Simulation summary

[GGA-PBE] CdZnSeTe (space group Pm, No. 6): density ρ = 5.386 g/cm³, mean nearest-neighbour distance = 2.603 angstrom
[HSE] WZ GaAs: calculated energy gap = 0.93 eV [experiment: GaAs (phase not stated): band gap = 1.4 eV (n+ layer, rounded value)]
[RPBE] AlN (space group P-6m2, No. 187): ΔEf = -0.60 eV atom⁻¹ [experiment: AlN (P63mc): formation enthalpy = -318 kJ/mol (298.15 K)]
[r²SCAN] WMoN (space group R3m, No. 160), at 3 GPa: density of states within about 0.2 eV of the Fermi energy = 0.521 states/eV per atom, Fermi velocity averaged over the Fermi surface = 4.031 10⁵ m/s
[HSE03] Cr2F3Cl3, 2D slab, +2.4% uniaxial strain in its plane, at right angles to a shortest lattice vector: largest local spin magnetic moment μ_spin = 2.915 μB
[SevenNet-l3i5 (machine-learned potential)] Ta5Ti2C6Si (space group R3m, No. 160) (remark: without LO-TO splitting): highest Γ-point phonon frequency = 656 cm-1
[DFT-LDA] ReSSe (space group R3m, No. 160): density of states within about 0.2 eV of the Fermi energy = 0.669 states/eV per atom, Fermi velocity averaged over the Fermi surface = 3.583 10⁵ m/s, Voigt–Reuss–Hill shear modulus = 34.04 GPa, Hill-averaged Young's modulus = 85.62 GPa, elastic modulus C11 = 157.9 GPa, elastic modulus C12 = 13.48 GPa
[r²SCAN] CaCo2C2O7 (space group R32, No. 155): magnetic moment = 0.00 μB/atom
[rev-vdW-DF2] NiFBr (space group R3m, No. 160): atomic volume = 16.9 Å3/atom
[revPBE] BaSrTi2O6 (space group P4/mmm, No. 123), on the lattice of BaSrHf2O6: calculated direct gap Eg,dir = 1.743 eV [experiment: BaSrTi2O6 (alloy, Pm-3m): smallest direct gap = 3.96 eV (film, optical transmittance)]
[rev-vdW-DF2] PbSe (space group Cmcm, No. 63): ΔEf = -0.53 eV atom⁻¹ [experiment: PbSe (Fm-3m): formation enthalpy = -102.9 kJ/mol (298 K)]
[r²SCAN] ordered Ga0.5Al0.5P (space group P3m1, No. 156): lowest optical-branch frequency at the BZ center (negative for an imaginary mode) = 96.88 cm-1
[GW (G0W0 from PBE)] MoSeTe (space group P-3m1, No. 164), +3% biaxial strain in the (0001) plane, other dimensions held (remark: doubtful): calculated direct gap Eg,dir = 1.377 eV
[GGA-PBEsol] WSe2, 2D slab: calculated direct gap Eg,dir = 1.687 eV
[GGA-PBE] Mg2CdZn3O6 (space group P3m1, No. 156), +2% biaxial strain in the (11-20) plane: (11-20) out-of-plane strain = -1.484 %
[PW91] Zr4Se3S (space group Pm-3m): ΔEf = -1.12 eV atom⁻¹
[r²SCAN] Cd6SSe5 (space group R3): atomic volume = 28.3 Å3/atom
[GGA-PBE] CrFeCoSi (space group F-43m, No. 216), at 5 GPa: magnetic moment = 0.67 μB/atom [experiment: CrFeCoSi (alloy, Fm-3m) at ambient pressure: saturation moment per atom = 0.705 μB (saturation magnetization)]
[LAK] cubic BAs (space group F-43m): calculated energy gap = 1.74 eV [experiment: band gap = 1.82 eV (cubic (zinc blende), single crystal, 300 K, UV-visible absorption)]
[CHGNet 0.3.0 (machine-learned potential)] Re2MoO9 (space group Cmmm, No. 65): atomic volume = 15.1 Å3/atom
[SCAN] Ge-I: calculated energy gap = 0.15 eV
[PET-OMat-S (machine-learned potential)] MgCdSiGeO6 (space group R3, No. 146): atomic volume = 9.8 Å3/atom
[GGA-PBEsol] ordered In0.5Ga0.5Se (space group Pmn2_1, No. 31) (remark: doubtful): static k value = 22.3
[r2SCAN+D3(BJ)] 4H-SnS2 (space group P63mc): atomic volume = 23.0 Å3/atom
[RPBE] Pt2NiAg2Cu7 (space group Pmm2, No. 25), +1% biaxial strain in the (001) plane: density of states within about 0.4 eV of the Fermi energy = 0.449 states/eV per atom
[HSE06@PBE] ZnWO4 (space group C2/c, No. 15): calculated energy gap = 4.92 eV
[MACE-MPA-0+D3(BJ) (machine-learned potential)] HfSnSSe3 (space group P3m1), -2% biaxial strain in the (0001) plane: energy relative to the unstrained structure = 8.485 meV/atom, direction-averaged in-plane stress σip (positive for tension) = -2.912 GPa
[GGA-PBE] LiBiHf2O6 (space group P4/mmm, No. 123) (remark: doubtful): hole conductivity effective mass (directional harmonic mean) = 1.745 m₀
[GGA-PBEsol] CO2 (space group P6_222, No. 180), at 6 GPa: calculated direct gap Eg,dir = 6.451 eV
[rev-vdW-DF2] Nb2W2Se5Te3 (space group P3m1, No. 156), +1% biaxial strain in the (0001) plane: (0001) out-of-plane strain = -0.322 %
[GGA-PBEsol] Fe2Ni3Zn (space group P4/mmm, No. 123) (remark: doubtful): density of states within about 0.4 eV of the Fermi energy = 0.702 states/eV per atom, spin polarisation of the electronic states near the Fermi level = -29.81 %
[PBEsol+U] GdRu3 (space group Pm-3m): magnetic moment = 1.58 μB/atom